Task: estimate the HSE06+D3 result for TiZr2S4Se2 (Cm, monoclinic).
Answer: theoretical band gap 0.98 eV

Task: estimate the PBEsol+D3(BJ) result for a neutral F interstitial in CdSnO3 (R3c) (40-atom cell).
Answer: M_tot per cell 1 μB and maximum spin magnetic moment on a single atom 0.432 μB

Q: What does r2SCAN+D3(BJ) give for the neutral Te self-interstitial in ordered PtS0.8Se0.6Te0.6 (P3m1, trigonal) (45-atom cell)?
A: The mean density of states in a window of roughly ±0.4 eV centred on E_F is 0.262 states/eV per atom.

Q: What does hybrid DFT (HSE06) give for the (110) surface of Mg2YAg (F-43m) (12.4 Å film)?
A: The workfunction is 3.43 eV.

Task: estimate the TASK result for the (010) surface of Al2O3 (C2/c) (11.5 Å film).
Answer: ionization potential 7.32 eV

Q: What does hybrid DFT (HSE06) give for the neutral Sc vacancy (16-fold site) in Al7Cu2Sc3 (C2/m, monoclinic) (36-atom cell, from the pure elements) (remark: doubtful: it includes the strain energy of another functional's geometry)?
A: The formation energy is 3.04 eV.

Q: What does hybrid DFT (HSE06) give for the U2N2Te(101) surface (I4/mmm, tetragonal) (3.7 Å film) (remark: doubtful: it includes the strain energy of another functional's geometry)?
A: The surface energy σ is 0.89 J/m².

Task: estimate the DFT-PBEsol result for NiMg6O8 (Fm-3m, cubic).
Answer: Hill-averaged shear modulus G_H 107.4 GPa, Young's modulus (Voigt–Reuss–Hill average) 259.0 GPa, elastic stiffness c11 280.8 GPa, elastic stiffness c12 79.84 GPa, elastic stiffness c44 112.2 GPa and ν_H 0.206

Task: estimate the DFT (r2SCAN) result for a neutral Mg-on-Ni antisite in Mg2Rh5NiB2 (P4/mbm) (40-atom cell).
Answer: average nearest-neighbor outward relaxation at the defect site 0.052 Å and max. displacement of host atoms 0.057 Å

Task: estimate the DFT-PBEsol result for a Hf dopant on a Ti site in NbTi2Mg (P4/mmm, tetragonal) (1 in 16).
Answer: substitution energy E_sub 0.10 eV

Q: What does PET-MAD-S 1.6 (machine-learned potential) give for Cu2GeSSe2 (Imm2)?
A: The average volume per atom is 20.5 Å^3/atom.

Q: What does hybrid DFT (HSE06) give for the FeYF6(100) surface (C2/m, monoclinic) (10.5 Å film)?
A: The magnetic moment per atom is 0.62 Bohr magnetons per atom.

Task: estimate the HSE12s result for the (010) surface of Al5P2As2Sb (Cm) (6.0 Å film).
Answer: theoretical direct band gap 0.918 eV

Task: estimate the r2SCAN+D3(BJ) result for neutral Cu on the Zn site in ZnCu7 (Fm-3m, cubic) (32-atom cell).
Answer: mean density of states in a window of roughly ±0.4 eV centred on E_F 0.278 states/eV per atom

Q: What does r2SCAN+D3(BJ)-ATM give for the neutral Cd vacancy (next to 3 S and 1 Se) in ordered Cd0.6Zn0.4S0.2Se0.8 (Cm, monoclinic) (30-atom cell) (remark: doubtful: the moment doesn't fit the electron count, so bands are partly filled on this k-mesh)?
A: The M_tot per cell is 1 μB and the maximum spin magnetic moment on a single atom is 0.382 μB.

Q: What does r2SCAN+rVV10 give for AlNi2Pt6 (C2/m, monoclinic)?
A: The mean density of states in a window of roughly ±0.2 eV centred on E_F is 0.650 states/eV per atom, the spin polarisation near the Fermi level is -30.50 % and the maximum spin magnetic moment on a single atom is 0.972 μB.

Q: What does DFT-PBEsol give for the BiBa2(100) surface (I4/mmm, tetragonal) (7.8 Å film)?
A: The surface energy σ is 0.47 J/m².

Q: What does DFT (r2SCAN) give for the NiRuCaSi2(100) surface (I-4m2, tetragonal) (4.0 Å film)?
A: The average nearest-neighbor distance ⟨d_NN⟩ is 2.401 Å, the slab thickness d between the centres of the outermost atoms is 2.313 Å and the minimum interatomic distance is 2.231 Å.

Task: estimate the DFT-PBEsol result for a Te dopant on a Cl site in Sb4O5Cl2 (P21/c, monoclinic) (1 in 8).
Answer: M_tot per cell 0.999 μB and maximum spin magnetic moment on a single atom 0.369 μB

Q: What does DFT (r2SCAN) give for the (010) surface of Sr3Ir2Ga4 (C2/m) (6.7 Å film)?
A: The workfunction is 3.37 eV.

Task: estimate the DFT (r2SCAN) result for beta-cristobalite SiO2 (Fd-3m, cubic).
Answer: average volume per atom 16.9 Å^3/atom
As measured, it has a volume of 15.04 Å³/atom (diffraction).

Task: estimate the DFT (LDA) result for a (010) film of CaInBr3 (about 14 Å thick, with Ag for the outermost In).
Answer: ionization potential 6.33 eV

Q: What does DFT-PBEsol give for Mg4AgGa5 (P4/mmm)?
A: The frequency of the lowest Γ-point optical mode (negative values denote imaginary frequencies) is 27.65 1/cm.

Task: estimate the DFT-PBEsol result for a two-dimensional crystal of ZnSnSSe (remark: doubtful).
Answer: electron affinity (EA) 3.91 eV